tetragonal MnGaAl [P4_2/mmc] / DFT (r2SCAN) (remark: doubtful) / elastic tensor component C44: 64.67 GPa / ν_H: 0.224 / longitudinal sound speed in the polycrystalline material: 5.918 km/s / v_t (polycrystal): 3.530 km/s / elastic Debye temperature θ_D: 459.5 K
SnB2TiS6 [R-3], +1% biaxial strain in the (0001) plane, other dimensions held / PET-OMat-S (machine-learned potential) / lowest zone-center optical phonon frequency (negative if imaginary): 26.78 cm⁻¹
orthorhombic ordered In0.5Al0.5P0.25Sb0.75 [Pmm2] / DFT (PBEsol) (remark: doubtful) / electron band mass: 0.05 m_0
α-B [R-3m], [11-20] axis strained uniaxially by +1.5% / PET-OMAD-S (machine-learned potential) / mean atomic volume: 7.3 Å³/atom; vs experiment: unstrained B (R-3m): volume 7.32 Å³/atom (diffraction)
tetragonal SrMgPd6 [P4/mmm] / DFT (PBEsol) / D(E) averaged from about 0.2 eV below to about 0.2 eV above E_F: 0.930 states/eV per atom / G_Hill: 35.07 GPa / Hill-averaged Young's modulus: 95.93 GPa / elastic tensor component C11: 146.2 GPa / elastic tensor component C12: 105.1 GPa / elastic tensor component C13: 110.2 GPa
monoclinic Mg3PCl3 [Pm] / hybrid DFT (HSE06) / electron band mass: 0.34 m_0
trigonal AgIrS2 [P-3m1] / PET-OMAD-S (machine-learned potential) / lowest zone-center optical phonon frequency (negative if imaginary): 19.92 cm⁻¹
rhombohedral TiAlO3 [R-3], (0001) plane strained biaxially by -0.5% / DFT (r2SCAN) / net magnetic moment μ: 0.20 Bohr magnetons per atom
Sn2Ge2S2TeSe [Pm] / DD-r2SCANH / computed minimum direct band gap: 1.499 eV
Sn2SiGeSe8 [P-1] / BEEF-vdW / mean atomic volume: 27.3 Å³/atom
tetragonal Sr2SbBr [P4/mmm] / revM11 / computed minimum direct band gap: 4.497 eV
tetragonal Ta4ZrRh [P4/mmm] / DFT (PBEsol) / D(E) averaged from about 0.2 eV below to about 0.2 eV above E_F: 0.964 states/eV per atom / polarization-averaged intraband plasma energy: 5.300 eV / ab-plane unscreened plasma frequency: 5.749 eV / ω_p ∥ c: 4.262 eV / direction-averaged ρλ: 8.313 10⁻¹⁶ Ω m² / resistivity–mean free path product in the basal plane: 7.258 10⁻¹⁶ Ω m²